Simulation summary

SnPtS₄ [P3̄m1], (0001)-plane biaxial strain: +1.5%
functional: GW (G0W0 from PBE)
computed min. direct gap: 1.735 eV

ilmenite-type manganese metastannate
functional: DFT-r2SCAN
computed band gap: 0.74 eV

HfTi₃N₄ [Pm3̄m], lattice fixed to that of Ti₃CrN₄
functional: DFT-PBE
density of states N(E) averaged over approximately EF ± 0.2 eV: 0.362 states/eV per atom

CaPbO₃ (calcium metaplumbate) [Pm3̄m]
functional: MACE-MPA-0 (machine-learned potential)
formation energy per atom: -1.61 eV per atom

AgCdNiF₆ [P3̄1c]
functional: PBE+U
volume per atom: 14.1 Å3/atom

SnZrGe2O8 [Pmm2]
functional: DFT-r2SCAN
computed min. direct gap: 1.389 eV

rhombohedral Fe₂S₃O₁₂, (0001)-plane biaxial strain: +2%
functional: DFT-PBEsol
a-axis lattice constant: 8.447 Å
c lattice constant: 21.97 Å
calculated density: 2.935 g/cm3
avg. NN distance rNN: 1.539 Å
minimum first-shell distance around O: 1.476 Å
maximum distance from O to its first-shell neighbors: 1.482 Å
experiment: unstrained Fe2S3O12 (mikasaite, R-3): a = 8.14, c = 21.99 Å; unstrained Fe2S3O12 (rhombohedral, R-3): density 3.1 g/cm³ (298 K)

Sc₂AlN₃ [P3̄m1], P3m1-ordered, unlike-pair fraction 17%
functional: DFT-PBEsol
volume per atom: 10.2 Å3/atom

CdMnSeTe [Cm]
functional: DFT (LDA)
net magnetization: 0.00 Bohr magnetons per atom

Al₂InGa₃As₆ [P31m], (0001)-plane biaxial strain: -0.8%
functional: DFT-PBEsol
computed band gap: 0.48 eV

GaCl₂ (gallium(II) chloride) [Pnna]
functional: DFT-PBEsol
remark: doubtful
directional harmonic mean hole mass ⟨1/mh*⟩⁻¹: 2.640 m0

BaCo₂Sb₂ [P4/nmm]
functional: DFT-PBE
a-axis lattice constant: 4.576 Å
c lattice constant: 10.41 Å

4H-zinc(II) sulfide, +1.6% biaxial strain in (0001), no Poisson relaxation
functional: DFT-PBEsol
static k value: 9.3
experiment: unstrained ZnS (F-43m): static permittivity 8.32 (experimental value quoted from earlier work)

HfZr₃O₈ [P4̄2m], (110)-plane biaxial strain: -2%
functional: DFT-PBEsol
remark: doubtful
static k value: 49.7

vacancy-ordered double perovskite cesium hexachloropalladate(IV)
functional: revPBE
remark: doubtful
directional harmonic mean hole mass ⟨1/mh*⟩⁻¹: 2.614 m0

SnAl₂GeO₆ [R3], (0001)-plane biaxial strain: +1.2%
functional: DFT-PBEsol
directional harmonic mean hole mass ⟨1/mh*⟩⁻¹: 1.623 m0
strain-induced change in total energy: 3.537 meV atom⁻¹
average in-plane stress (tensile positive): 4.895 GPa

Cu3PAs [P-6m2]
functional: DFT-PBEsol
lowest zone-centre optic mode frequency (negative when imaginary): -117.9 cm^-1

FeCo2Ni [P4/mmm], -2% uniaxial strain along [100]
functional: DFT (LDA)
volume per atom: 10.1 Å3/atom

Zn₂SSe [P3m1]
functional: DFT-r2SCAN
volume per atom: 21.1 Å3/atom

Sn3GeO4 [Cm]
functional: DFT (LDA)
remark: doubtful: it includes the strain energy of another functional's geometry
formation energy per atom: -1.18 eV per atom

ZnHgSSe [P3m1], pressurized to 1.5 GPa
functional: HSE06@PBE
computed band gap: 1.25 eV

TaWN₂ [Pmm2], (010)-plane biaxial strain: +2%
functional: DFT-PBE
maximum distance from Ta to its first-shell neighbors: 2.261 Å
(010) out-of-plane strain: -1.150 %

Ta₂NbSi₆ [C222], pressurized to 2.5 GPa
functional: DFT-PBE
maximum distance from Ta to its first-shell neighbors: 2.826 Å
ΔV/V0: -1.337 %

GaAlAsSb [P3m1]
functional: DFT-r2SCAN
volume per atom: 25.8 Å3/atom